Calculated properties

We ran PET-OMat-S (machine-learned potential) on WP in Fm-3m and found that its average volume per atom is 15.4 Å³/atom. In the lab, WP (Pnma) shows a volume of 14.39 Å³/atom (diffraction).

We ran SevenNet-l3i5+D3(BJ) (machine-learned potential) on K3Cl2I in P-6m2, hexagonal and found that its formation energy per atom is -1.96 eV/atom.

When 4H-carborundum (starting from P63mc structure 1) is calculated with LDA, the theoretical min. direct gap is 3.310 eV. Experimentally, SiC (cubic, F-43m) has a smallest direct gap of 6.0 eV (300 K).

We ran PBEsol+D3(BJ) on a nanosheet of Cd3Pb2SiCl18 and found that its theoretical min. direct gap is 1.266 eV.

When Cr2AlNbSe6 in R3, rhombohedral (under biaxial strain of -0.75% in the (0001) plane) is calculated with PET-OMat-S (machine-learned potential), the average volume per atom is 20.8 Å³/atom.

When nickel monosilicide in Pmmn, orthorhombic (-4.5% axial strain in the [001] direction) is calculated with GGA-PBEsol, the electronic density of states near the Fermi level (within about 0.2 eV) is 0.269 states/eV per atom, the avg. Fermi velocity vF is 5.896 10⁵ m/s, the strain-induced change in total energy is 31.36 meV per atom and the σ (uniaxial, tension positive) is -20.77 GPa.

We ran SevenNet-0 (machine-learned potential) on rocksalt indium(II) telluride (under biaxial strain of -0.5% in the (001) plane) and found that its average volume per atom is 31.1 Å³/atom. As measured, unstrained InTe (Fm-3m) has a volume of 29.22 Å³/atom (diffraction).

We ran MACE-MPA-0 (machine-learned potential) on Ag2CuSn in Pm and found that its average volume per atom is 17.8 Å³/atom.

When AgTl in P4/mmm, tetragonal is calculated with LDA, the B0 is 70 GPa.

We ran MACE-MPA-0 (machine-learned potential) on PtNi5 in Cmmm, orthorhombic (+1% axial strain in the [001] direction) and found that its average volume per atom is 11.8 Å³/atom.

When W3CoGe2Si6 in C2/m, monoclinic is calculated with GGA-PBE, the density is 9.307 g/cm^3, the average nearest-neighbor distance is 2.570 Å, the unit-cell parameter a is 8.571 Å, the lattice constant b is 3.283 Å, the c-axis lattice parameter is 12.38 Å and the angle β between the conventional lattice vectors a and c is 108.8 °.

When trimagnesium diantimonide in P-3m1, trigonal (-1.6% axial strain in the [0001] direction) is calculated with GGA-PBEsol, the average volume per atom is 25.6 Å³/atom. Measurements on unstrained Mg3Sb2 (P-3m1) find a volume of 26.18 Å³/atom (diffraction).

We ran r2SCAN+rVV10 on ordered GeSe0.75Te0.25 in Pm, monoclinic (ε_biax = -3% in the (001) plane, all other strains zero) and found that its strain-induced change in total energy is 15.50 meV per atom and its mean in-plane stress σ∥ (positive = tensile) is -3.484 GPa.

When ordered ZnS0.5Se0.5 in P3m1, trigonal is calculated with HSE06@PBE, the theoretical bandgap is 2.52 eV.

When NbWS3Se in P3m1, trigonal (+2% axial strain in the [11-20] direction) is calculated with GFN1-xTB (tight binding), the electronic density of states near the Fermi level (within about 0.2 eV) is 0.781 states/eV per atom, the strain-induced change in total energy is 2.980 meV per atom and the σ (uniaxial, tension positive) is 2.670 GPa.

When CrSe2 in P-3m1 (+3% biaxial strain in the (0001) plane, other dimensions held) is calculated with rev-vdW-DF2, the electronic density of states near the Fermi level (within about 0.2 eV) is 0.619 states/eV per atom, the avg. Fermi velocity vF is 3.646 10⁵ m/s, the DOS spin polarization near EF is 66.09 %, the maximum site-projected spin moment is 2.562 μ_B, the strain-induced change in total energy is 14.95 meV per atom and the mean in-plane stress σ∥ (positive = tensile) is 3.809 GPa.